DFT results

Er₄Si₂O₇S₃ (I4₁/amd, no. 141) by r²SCAN -> mean atomic volume 14.1 Å³/atom; vs observed: volume = 14.22 Å³/atom (diffraction)
Rb₃PaGe₂O₈ (P-3m1, no. 164) by r²SCAN -> mean atomic volume 18.0 Å³/atom
cotunnite-type tin(II) chloride (Pnma, no. 62) by r²SCAN+rVV10 -> mean atomic volume 26.2 Å³/atom; vs observed: volume = 26.49 Å³/atom (diffraction)
Na3TeCl7 (Cm) by r²SCAN+rVV10 -> mean atomic volume 27.3 Å³/atom
Ti₂CBi (R-3m, no. 166) by r²SCAN -> mean atomic volume 16.1 Å³/atom
Sr₂CoScPO₃ (P4/nmm, no. 129) by r²SCAN -> mean atomic volume 15.4 Å³/atom
Cs₂GaP₃O₁₀ (P2₁/c, no. 14) by r²SCAN -> mean atomic volume 16.6 Å³/atom
RbCuCdS₂ (Cmme, no. 67) by r²SCAN+rVV10 -> mean atomic volume 24.7 Å³/atom
Sr₄N₂S (Cmcm, no. 63) by r²SCAN -> mean atomic volume 23.2 Å³/atom
Ca8Sb5Br (I-4) by r²SCAN+rVV10 -> mean atomic volume 29.9 Å³/atom
GaTi4Se8 (R-3m) by r²SCAN -> mean atomic volume 23.1 Å³/atom
LiV2O6H (C2/c) by r²SCAN -> mean atomic volume 12.1 Å³/atom